compound & symmetry & system & expt. & theory & remark & result \\
\hline
HfSb & P2$_{1}$3 & - & - & HSE & - & atomic volume 22.0 Å³ per atom \\
ordered Ge$_{1.5}$Si$_{0.5}$C$_{3}$ & R3m & - & - & r2SCAN+rVV10 & - & atomic volume 10.8 Å³ per atom \\
BeMg$_{3}$S$_{2}$Se$_{2}$ & R3m & -2.25% biaxial strain in the (10-10) plane, other dimensions held & - & GGA-PBEsol & - & calculated lowest direct bandgap 2.524 eV \\
HfMoO5 & Amm2 & at 2 GPa & - & r²SCAN & - & atomic volume 13.8 Å³ per atom \\
LaMnIrP$_{2}$ & F222 & - & - & MACE-MPA-0 (machine-learned potential) & - & E$_{f}$ -0.98 eV per atom \\
TaWMo$_{2}$C$_{4}$ & P3m1 & - & - & DFT-LDA & - & E$_{f}$ -0.26 eV per atom \\
Hf2NbSe3Te3 & P3m1 & +2% biaxial strain in the (0001) plane, other dimensions held & - & r2SCAN+rVV10 & - & DOS within ~0.2 eV of E$_{F}$ 0.428 states/eV per atom; average in-plane stress (σ$_{xx}$ + σ$_{yy}$)/2 (tensile > 0) 2.148 GPa \\
Au$_{5}$Al & P4/mmm & +1.6% biaxial strain in the (001) plane, other dimensions held & - & HSE & doubtful: it relaxed to a cell whose proportions differ from the given one's by over 8% & calculated bandgap energy 0.00 eV \\
cubic KNbO$_{3}$ & - & +2% uniaxial strain along [001] & unstrained KNbO3 (amorphous): refractive index 2.119 (barrier layer amorphised by He ion implantation, waveguide mode profiling) & HSE06+BSE & - & reflectance (589 nm) 20.59 %; RI at 589 nm 2.661 \\
ZnO & R3m & - & ZnO (phase not stated): density 5.68 g/cm³ (single crystal, hexagonal, class 6mm) & HSE & - & a-axis length 3.248 Å; lattice parameter c 31.61 Å; theoretical density 5.616 g/cm³; mean nearest-neighbour distance 1.983 Å; shortest Zn–neighbor distance in the first coordination shell 1.982 Å; longest center-to-vertex distance in the Zn coordination polyhedron 1.991 Å \\
GdCoGe3 & Cmmm & - & - & HSE & - & calculated bandgap energy 0.00 eV \\
Li$_{7}$TaO$_{6}$ & R3 & - & - & GGA-PBEsol & - & atomic volume 9.1 Å³ per atom \\
Eu4GeSTe4 & I4mm & - & - & SevenNet-0 (machine-learned potential) & - & lowest optical-branch frequency at the BZ center (negative for an imaginary mode) -81.27 cm^-1 \\
Ca$_{2}$GeSe$_{4}$ & Cmmm & - & - & DFT-LDA & - & reflectance (589 nm) 20.88 %; RI at 589 nm 2.623; imaginary part of the refractive index at 589 nm 0.368; RI at 193 nm 1.439; imaginary part of the refractive index at 193 nm 2.300 \\
Ti2Co & I4/mmm & +2.4% uniaxial strain along [110] & unstrained Ti2Co (Fd-3m): volume 12.70 Å³/atom (diffraction) & r²SCAN & - & atomic volume 14.6 Å³ per atom \\
Cr4Al & I4/m & - & - & HSEsol+SOC & - & atomic volume 11.4 Å³ per atom \\
NbS$_{2}$ & R$\bar{3}$m & - & - & optB88-vdW & - & DOS within ~0.2 eV of E$_{F}$ 0.646 states/eV per atom; Fermi-surface average of v$_{F}$ 4.113 10⁵ m/s \\
Lu2Ge2O7 & P43212 & - & - & r²SCAN & - & electron band mass 0.41 mₑ \\
SrAgAs & I4$_{1}$md & - & - & HSE & - & lowest optical-branch frequency at the BZ center (negative for an imaginary mode) 57.98 cm^-1 \\
InSbSSe$_{2}$ & P3m1 & -1% uniaxial strain along [11-20] & - & r2SCAN+rVV10 & - & calculated lowest direct bandgap 0.682 eV \\
ZrCr$_{6}$Ge$_{6}$ & P6/mmm & -2.25% uniaxial strain along [0001] & - & MS-PBEl & - & DOS within ~0.4 eV of E$_{F}$ 0.714 states/eV per atom \\
SnS$_{2}$ & P$\bar{6}$m2 & on the lattice of MoS2 & - & rev-vdW-DF2 & - & DOS within ~0.2 eV of E$_{F}$ 0.578 states/eV per atom; Fermi-surface average of v$_{F}$ 4.914 10⁵ m/s \\
ordered FeTe$_{0.5}$Se$_{0.5}$S & Pm & (100)-plane biaxial strain: +3%, cell clamped out of plane & - & GGA-PBEsol & doubtful: the gap is so narrow that the bands may be crossed or inverted & calculated lowest direct bandgap 0.330 eV \\
La4PdAg3 & Pmm2 & -0.75% biaxial strain in the (001) plane & - & r2SCAN+SOC & - & DOS within ~0.2 eV of E$_{F}$ 0.879 states/eV per atom \\